First-principles data

We ran SCAN on monoclinic CrS and found that its volume per atom is 16.8 Å^3/atom. When CrS (P63/mmc) is measured, the volume is 14.81 Å³/atom (diffraction).
When bowieite (Rh$_2$S$_3$) (based on the r2SCAN crystal structure) is calculated with DD-r2SCANH with spin-orbit coupling, the theoretical band-gap energy is 0.73 eV. When Rh2S3 (Pbcn) is measured, the band gap is 0.8 eV (300 K, thermal activation).